1. WVN2 (space group P-6m2, No. 187): DFT (PBE) density of states within about 0.2 eV of the Fermi level 0.505 states/eV per atom, mean Fermi velocity 4.188 10⁵ m/s
2. ordered TaGe0.5Si1.5 (space group P4mm, No. 99): DFT (PBEsol) bulk modulus 184 GPa
3. BN (space group F-43m): DFT (PBEsol) shear modulus (Hill average) 388.3 GPa, Young's modulus (Hill average) 872.2 GPa, elastic constant C11 792.4 GPa, elastic constant C12 182.3 GPa, elastic constant C44 456.3 GPa, Poisson's ratio (Hill average) 0.123; vs lab value: shear modulus 405 GPa (cubic (c-BN)), Young's modulus 909.05 GPa (cubic, 298 K, isotropic aggregate average from single-crystal elastic constants), C11 820 GPa, C12 190 GPa (cubic (c-BN)), C44 480 GPa, Poisson's ratio 0.12 (single crystal, dense-aggregate value from single-crystal elastic constants)
4. rock-salt RbBr (space group Fm-3m, No. 225), at 3 GPa: rSCAN volume 35.7 Å³/atom; vs lab value: RbBr (Fm-3m) at ambient pressure: volume 40.65 Å³/atom (diffraction)
5. rutile SnO2 (space group P42/mnm): DFT (PBEsol) elastic constant C13 142.8 GPa, elastic constant C33 402.8 GPa, elastic constant C44 89.11 GPa, Poisson's ratio (Hill average) 0.300; vs lab value: C13 156 GPa (single crystal, ultrasonic pulse superposition), C33 449.6 GPa (single crystal), C44 103.1 GPa (cassiterite (rutile structure), 298 K), Poisson's ratio 0.29 (single crystal, Voigt-Reuss-Hill average of ultrasonic elastic constants)
6. B2AsSb (space group R3m, No. 160), at 4 GPa: PET-OMat-S (machine-learned potential) mean lattice thermal conductivity at 300 K 282.6 W/(m K), lattice thermal conductivity across the c axis at 300 K 326.0 W/(m K), lattice thermal conductivity along the c axis at 300 K 195.7 W/(m K), mean lattice thermal conductivity at 300 K with a single isotope of each element 345.9 W/(m K)
7. zinc-blende InP, +2% uniaxial strain along [111]: DFT (PBEsol) shear modulus (Hill average) 32.23 GPa, Young's modulus (Hill average) 82.72 GPa, energy relative to the unstrained cell 3.206 meV/atom, uniaxial stress, positive in tension 2.113 GPa, Poisson's ratio (Hill average) 0.283; vs lab value: InP (zincblende, F-43m): Poisson's ratio 0.369 (single crystal, 300 K, stress and transverse strain within {111} plane, from measured elastic constants, ultrasonic wave velocities); unstrained InP (F-43m): shear modulus 34 GPa, Young's modulus 86 GPa
8. ordered Cd0.5Mg0.5S (space group R3m, No. 160): PET-OMAD-S (machine-learned potential) elastic constant C44 14.79 GPa, Poisson's ratio (Hill average) 0.367, longitudinal speed of sound in a polycrystal 4.774 km/s, transverse speed of sound in a polycrystal 2.189 km/s, elastic Debye temperature 255.9 K
9. TaSiC2 (space group P3m1): DFT (PBEsol) lowest optical phonon at the zone centre (negative if imaginary) 58.05 cm⁻¹
10. ordered K0.75Li0.25I (space group Pm-3m, No. 221): DFT (PBEsol) mean electronic relative permittivity 3.158, long-wavelength refractive index (mean over directions) 1.777, birefringence (extraordinary less ordinary index) 0.000
11. AlBP2 (space group P-4m2, No. 115), at 10 GPa: r2SCAN meta-GGA mean electron effective mass 0.44 m_e
12. CaCSe3 (space group R-3c): HSE06@PBE theoretical band gap 1.90 eV